* Ga₂NP (P3m1), C replacing P (C_P), 1 in 9: DFT (PBEsol) substitution energy 1.15 eV
* ditungsten boride (I4/mcm), Fe replacing W (Fe_W), under -2% of biaxial strain in the (001) plane, 1 in 16: DFT (PBE) density of states within about 0.4 eV of the Fermi level 0.540 states/eV per atom, spin polarisation near the Fermi level -8.06 %, net spin moment of the cell 1.322 μB, largest spin moment on one atom 1.352 μB
* Zr₄TiN₅ (R3̄m): r2SCAN meta-GGA formation energy -1.96 eV/atom
* zircon-type ScPO4 (I41/amd): DFT (PBE) theoretical band gap 4.73 eV; vs experiment: band gap 7.2 eV
* lautite (CuAsS), Ni replacing Cu (Ni_Cu), 1 in 8: DFT (PBE) substitution energy 0.05 eV
* CoNiCuAl (I4̄m2), neutral missing Ni atom (v_Ni), 32-atom cell, from the pure elements: DFT (PBEsol) formation energy 1.36 eV
* 2H-tungsten ditelluride, neutral missing Te atom (v_Te), under +2.4% of biaxial strain in the (0001) plane, 24-atom cell: rev-vdW-DF2 mean outward shift of the defect site's first shell of neighbours -0.160 Å, largest shift of a host atom 0.195 Å
* CuNiSn₈ (C222): DFT (PBEsol) mean distance from Ni to its 8 nearest neighbours 2.698 Å
* FeBr3 (R-3), neutral Br interstitial, 32-atom cell: DFT-LDA (remark: doubtful) net spin moment of the cell 0.070 μB, largest spin moment on one atom 3.564 μB
* BiSbSeTe2, sheet: DFT (PBEsol) (remark: doubtful) ionization energy 5.14 eV
* lithium orthovanadate (Pmn2₁), neutral Cu in an interstitial position (Cuᵢ), 32-atom cell: DFT (PBE) net spin moment of the cell 1 μB, largest spin moment on one atom 0.346 μB
* silica, film with its surfaces parallel to the (110) planes, about 12 Å thick, with S for the outermost O: HSE06@PBE theoretical smallest direct gap 4.381 eV